DFT results

1. TiTaCN (space group P4/mmm): PBEsol bulk modulus 321 GPa
2. WAs (space group I41md): PET-OMAD-S (machine-learned potential) bulk modulus 212 GPa
3. tetragonal Al1 Ga1 P2 (space group P-4m2): PBEsol bulk modulus 86 GPa
4. CsCl-type cesium bromide, at 4 GPa: PBE bulk modulus 30 GPa [measured: CsBr (Pm-3m) at ambient pressure: bulk modulus 16.7 GPa]
5. Heusler ZrNi2Al: PBEsol bulk modulus 166 GPa
6. zinc-blende cadmium telluride, at 4.5 GPa: PBEsol bulk modulus 62 GPa [measured: CdTe (cubic, F-43m) at ambient pressure: bulk modulus 42.4 GPa (298 K)]
7. TaNbN (space group P3m1): r2SCAN bulk modulus 269 GPa
8. rock-salt zirconium nitride (space group Fm-3m), at 10 GPa: PBEsol bulk modulus 313 GPa [measured: ZrN (Fm-3m) at ambient pressure: bulk modulus 216 GPa (single crystal, from measured single-crystal elastic constants)]
9. Na2Te (space group Fm-3m), -3% uniaxial strain along [001]: PBEsol bulk modulus 21 GPa
10. B2 IrAl (space group Pm-3m): RPBE bulk modulus 227 GPa
11. cubic Hf1 Pt1 Si1 (space group F-43m): vdW-DF-C09 bulk modulus 183 GPa
12. rhombohedral As1 K4 P1 Zn1 (space group R3m): PBE bulk modulus 16 GPa